With LAK, we obtain for CaLiP [P-62m] a V/N of 19.4 Å3/atom. With r2SCAN+rVV10, we obtain for ordered PdSe$_{0.5}$S$_{1.5}$ [Cc] a V/N of 20.4 Å3/atom. Calculations on NaCdPb2 [I4/mmm] with DFT (LDA) yield a V/N of 25.2 Å3/atom. With r2SCAN+U, we obtain for NaO$_{4}$V$_{2}$ [C2/c] a V/N of 11.8 Å3/atom. Experiment gives NaO4V2 (C2/c) a volume of 11.58 Å³/atom (293 K, diffraction).